[r2SCAN] Fe4ErSi2 (Pnnm) (remark: 4f moments left out; the magnetic order is undecided): largest atomic moment = 2.54 μB, magnetisation = 1.08 T, size of the spin polarisation at Fermi level = 32 %, lead of parallel spins over the best other order = 2 meV per magnetic atom
[r2SCAN] IrMn2H6 (R-3m): largest atomic moment = 3.99 μB, magnetisation = 0.00 T, size of the spin polarisation at Fermi level = 0.00 %, lead of parallel spins over the best other order = -85 meV per magnetic atom
[r2SCAN] Mo6AlNiMg3N12 (P312) (remark: the magnetic order is undecided): largest atomic moment = 1.48 μB, magnetisation = 0.10 T, size of the spin polarisation at Fermi level = 2 %, lead of parallel spins over the best other order = 0.0 meV per magnetic atom
[PBEsol] NiFe (Fd-3m): largest atomic moment = 2.47 μB, magnetisation = 1.73 T, size of the spin polarisation at Fermi level = 69 %, lead of parallel spins over the best other order = 17 meV per magnetic atom [experimental value: NiFe (alloy, Fm-3m): ordered moment 2.6 μB (for Fe, neutron diffuse scattering); NiFe (Fm-3m): saturation magnetisation 1.6 T (nominal composition, typical value)]